cubic GeSiO₄ (space group No. 216) / DFT-PBEsol / mean clamped-ion dielectric constant: 2.195 / long-wavelength index of refraction (isotropic average): 1.481 / optical birefringence (extraordinary minus ordinary): 0.000
hexagonal Al₂CO (space group No. 187), P = 6 GPa / DFT (LDA) / mean clamped-ion dielectric constant: 5.189 / long-wavelength index of refraction (isotropic average): 2.278 / minimum optical phonon frequency ω_min at the Γ point (imaginary modes negative): 319.6 1/cm; vs expt.: Al2CO (hexagonal, P63mc) at ambient pressure: refractive index = 2.16 (at 589 nm, along c)
rhombohedral KLiTa₂O₆ (space group No. 146), biaxial ε∥ = +0.75%, (0001) plane / DFT-PBEsol / mean clamped-ion dielectric constant: 5.047 / long-wavelength index of refraction (isotropic average): 2.247 / optical birefringence (extraordinary minus ordinary): -0.049
trigonal LiNbO₃ / r²SCAN+D3(BJ) / mean clamped-ion dielectric constant: 4.902 / long-wavelength index of refraction (isotropic average): 2.214 / optical birefringence (extraordinary minus ordinary): -0.057; vs expt.: electronic permittivity = 4.5 (single crystal, at 1060 nm, square of refractive index at 1.06 um), refractive index = 2.23, size of the birefringence = 0.09 (single crystal, at 589 nm)
PbCdSSe (space group P63mc), -0.75% uniaxial strain along [0001] / DFT-PBE (remark: doubtful) / mean clamped-ion dielectric constant: 8.340 / long-wavelength index of refraction (isotropic average): 2.888
K2TaBiO6 (space group Fm-3m) / DFT (r2SCAN) (remark: doubtful) / mean clamped-ion dielectric constant: 5.138 / long-wavelength index of refraction (isotropic average): 2.267
tetragonal GaAl₂SbAs₂ (space group No. 119), P = 4 GPa / DFT-PBE (remark: doubtful) / mean clamped-ion dielectric constant: 11.75 / long-wavelength index of refraction (isotropic average): 3.428
3C-SiC (space group F-43m) / DFT-PBE / mean clamped-ion dielectric constant: 6.955 / long-wavelength index of refraction (isotropic average): 2.637 / optical birefringence (extraordinary minus ordinary): 0.000; vs expt.: electronic permittivity = 6.52 (3C), refractive index = 2.65 (cubic, at 589 nm); SiC (moissanite, P63mc): size of the birefringence = 0.043 (synthetic)
tetragonal Y₂ScInN₄ (space group No. 119), biaxial ε∥ = +4.5%, (001) plane / DFT-PBE (remark: doubtful) / mean clamped-ion dielectric constant: 9.909
cubic Au₃NbSe₄ (space group No. 215) / PBE+D3(BJ)-ATM (remark: doubtful) / mean clamped-ion dielectric constant: 8.995
wurtzite GaN (space group No. 186), biaxial ε∥ = -1.5%, (0001) plane / PBE+D3(BJ) / mean clamped-ion dielectric constant: 5.862 / long-wavelength index of refraction (isotropic average): 2.421; vs expt.: unstrained GaN (wurtzite, P63mc): electronic permittivity = 5.35 (high-frequency), refractive index = 2.35 (at 1000 nm)
wurtzite AlSb, biaxial ε∥ = -4.5%, (0001) plane / DFT-PBEsol (remark: doubtful) / mean clamped-ion dielectric constant: 11.63 / long-wavelength index of refraction (isotropic average): 3.411; vs expt.: unstrained AlSb (F-43m): electronic permittivity = 10 (300 K), refractive index = 3.2 (298 K)
trigonal ZrSiC₂ (space group No. 156), biaxial ε∥ = -0.8%, (0001) plane / DFT (r2SCAN) (remark: doubtful) / mean clamped-ion dielectric constant: 12.96 / long-wavelength index of refraction (isotropic average): 3.600
hexagonal WMoSe₂Te₂ (space group No. 187), biaxial ε∥ = -2.25%, (0001) plane / PBEsol+D3(BJ) (remark: doubtful) / mean clamped-ion dielectric constant: 17.43
ZrSSe (space group P3m1) / PBE+D3(BJ) (remark: doubtful) / mean clamped-ion dielectric constant: 12.82
rhombohedral LiCa₃MgB₃N₆ (space group No. 166), biaxial ε∥ = +3.6%, (0001) plane / r²SCAN+D3(BJ)-ATM / mean clamped-ion dielectric constant: 4.100 / long-wavelength index of refraction (isotropic average): 2.025 / optical birefringence (extraordinary minus ordinary): -0.033
Al4P2AsSb (space group R3m) / DFT-PBE (remark: doubtful) / mean clamped-ion dielectric constant: 9.516 / long-wavelength index of refraction (isotropic average): 3.085
rock-salt AgCl (space group Fm-3m) / DFT (LDA) / mean clamped-ion dielectric constant: 5.853 / long-wavelength index of refraction (isotropic average): 2.419 / optical birefringence (extraordinary minus ordinary): 0.000; vs expt.: electronic permittivity = 3.9, refractive index = 2.0224 (cubic, at 1000 nm)
trigonal YGaN₂ (space group No. 156), biaxial ε∥ = +1.2%, (0001) plane / DFT-PBEsol (remark: doubtful) / mean clamped-ion dielectric constant: 7.502
B1 LiH, biaxial ε∥ = -2%, (111) plane / DFT-PBEsol / mean clamped-ion dielectric constant: 4.803 / minimum optical phonon frequency ω_min at the Γ point (imaginary modes negative): 656.9 1/cm; vs expt.: unstrained LiH (Fm-3m): electronic permittivity = 3.6 (table mostly at 300 K)
wurtzite CdS, biaxial ε∥ = +1.2%, (0001) plane / DFT-PBEsol (remark: doubtful) / mean clamped-ion dielectric constant: 6.305 / long-wavelength index of refraction (isotropic average): 2.511; vs expt.: unstrained CdS (P63mc): refractive index = 2.48 (at 630 nm); unstrained CdS (wurtzite, P63mc): electronic permittivity = 5.2 (averaged)
Mg2CdZn3O6 (space group Cm), -0.75% uniaxial strain along [001] / r²SCAN+D3(BJ) / mean clamped-ion dielectric constant: 3.876 / long-wavelength index of refraction (isotropic average): 1.969
tetragonal SrTiO₃ / DFT-PBEsol / mean clamped-ion dielectric constant: 6.370 / long-wavelength index of refraction (isotropic average): 2.524; vs expt.: SrTiO3 (Pm-3m): refractive index = 2.409 (single crystal, at 589 nm, Verneuil boule); SrTiO3 (perovskite, Pm-3m): electronic permittivity = 5.2
CuAu-I AlGaAs₂ / DFT-PBE (remark: doubtful) / mean clamped-ion dielectric constant: 12.10
B3 AlAs / DFT-PBE / mean clamped-ion dielectric constant: 9.538 / long-wavelength index of refraction (isotropic average): 3.088 / optical birefringence (extraordinary minus ordinary): 0.000; vs expt.: electronic permittivity = 8.16 (sphalerite, extrapolated to high frequency), refractive index = 3.3 (zincblende, about 540-590 nm where possible)
rhombohedral PbSi₅N₈ (space group No. 166), biaxial ε∥ = +4.5%, (0001) plane / DFT (r2SCAN) (remark: doubtful) / mean clamped-ion dielectric constant: 6.140
niningerite (MgS), biaxial ε∥ = +0.75%, (111) plane / DFT-PBEsol / mean clamped-ion dielectric constant: 5.480 / long-wavelength index of refraction (isotropic average): 2.341 / optical birefringence (extraordinary minus ordinary): -0.004; vs expt.: unstrained MgS (Fm-3m): refractive index = 2.271 (at 589 nm, 298 K); unstrained MgS (rock-salt, Fm-3m): electronic permittivity = 5.11
rhombohedral ScInN₂ (space group No. 166), biaxial ε∥ = -2.4%, (0001) plane / DFT (r2SCAN) / mean clamped-ion dielectric constant: 7.906
AlBr3 (space group C2/m) / PBE+D3(BJ) / mean clamped-ion dielectric constant: 3.792
monoclinic Sc₄YInN₆ (space group No. 6) / DFT (r2SCAN) (remark: doubtful) / mean clamped-ion dielectric constant: 8.865
orthorhombic Sc₃Al₂N₅ (space group No. 71) / DFT-PBEsol (remark: doubtful) / mean clamped-ion dielectric constant: 8.805
trigonal LuF₃ (space group No. 164), P = 12 GPa / PBE+D3 / mean clamped-ion dielectric constant: 2.441 / long-wavelength index of refraction (isotropic average): 1.562 / optical birefringence (extraordinary minus ordinary): 0.010; vs expt.: LuF3 (Pnma) at ambient pressure: electronic permittivity = 2.529 (along a, 295 K, polarized infrared reflectance), refractive index = 1.525 (at 589 nm)